First-principles data

r2SCAN+rVV10 run on LiIn2Te3I in Cm finished: density = 4.98 g/cc, energy relative to the most stable decomposition products = 33 meV atom⁻¹, cohesive energy = 2.92 eV atom⁻¹
r2SCAN+rVV10 run on cubic CsPbBr3 in Pm-3m finished: density = 4.73 g/cc, energy relative to the most stable decomposition products = 36 meV atom⁻¹, cohesive energy = 3.12 eV atom⁻¹ [experiment: CsPbBr3 (orthorhombic, Pnma): density = 4.87 g/cm³ (300 K)]
DFT-r2SCAN run on Sc2CaS4 in #11 finished: cell volume per atom = 23 Å³/atom [experiment: Sc2CaS4 (Pnma): volume = 20.63 Å³/atom (diffraction)]
r2SCAN with independent particles and HSE06's gap run on gamma-Si3N4, gap: HSE06, wavelength: 589, thickness: 500 finished: spread of the absorption onset energy E_onset between polarisations = 0.00 eV, absorption coefficient at 589 nm = 0.00 per μm, high-frequency dielectric constant ε∞ in the independent-particle approximation = 4.65, Abbe number (νd) = 58.4 [experiment: Si3N4 (P63/m): electronic permittivity = 4]
DFT-r2SCAN run on MgGa2Te4 in I-42m finished: low-frequency dielectric constant = 11
a learned potential, which relaxed it where DFT didn't run on Bi4Rh3K in #166 finished: V (MLIP-relaxed) = 28.87 Å³/atom, ML-potential formation energy at its own relaxed geometry = -0.132 eV atom⁻¹, MLIP E_hull (MLIP-relaxed structure) = 98 meV atom⁻¹
DD-r2SCANH with spin-orbit coupling run on Ga2MgI4 in #12 finished: computed electronic band gap = 3.1 eV
DFT-PBEsol run on BeScSi2 in #139 finished: cell volume per atom = 14 Å³/atom